Computed values

With LAK, we obtain for Ti3SiO8 (P2/m) (biaxial ε_∥ = -2.4%, (001) plane) (remark: doubtful) a m_e* of 1.08 m_e. Calculations on ReSSe (P6_3mc) with GGA-PBEsol (remark: doubtful: it includes the strain energy of another functional's geometry) yield a ΔH_f of -0.25 eV atom⁻¹. In experiments on unstrained Ca3PbO (Pm-3m), the volume is 22.77 Å³/atom (diffraction). Calculations on antiperovskite Ca3PbO (Pm-3m) (+2% uniaxial strain along [110]) with r²SCAN yield a volume of 23.1 A^3/atom. Calculations on Nb6Cr4Fe7C5 (C2/m) with GGA-PBE yield a largest on-site spin moment of 1.640 μ_B. In the lab, La2CoO4 (Cmce) shows a volume of 13.50 Å³/atom (diffraction). Calculations on Ruddlesden-Popper La2CoO4 (I4/mmm) (ISPIN = 1) with GGA-PBE yield a volume of 13.2 A^3/atom. Calculations on In2Ga3AuBi6 (P3m1) with PET-OMAD-S (machine-learned potential) yield a Hill shear modulus of 10.02 GPa, a polycrystalline Young's modulus (Hill) of 27.69 GPa, an elastic constant C11 of 53.62 GPa, an elastic constant C12 of 28.66 GPa, an elastic constant C13 of 31.91 GPa and an elastic constant C33 of 61.09 GPa. As measured, unstrained CuGaO2 (phase not stated) has an optical gap of 3.6 eV (direct absorption edge, at F and L points). With GGA-PBE, we obtain for 2H-CuGaO2 (biaxial ε_∥ = -1%, (0001) plane) a calculated bandgap energy of 0.81 eV. With PW91, we obtain for MgSnH3 (Cmcm) (using the MgTiH3 cell parameters) an electronic DOS in a window of about ±0.2 eV centered on the Fermi energy of 0.216 states/eV per atom.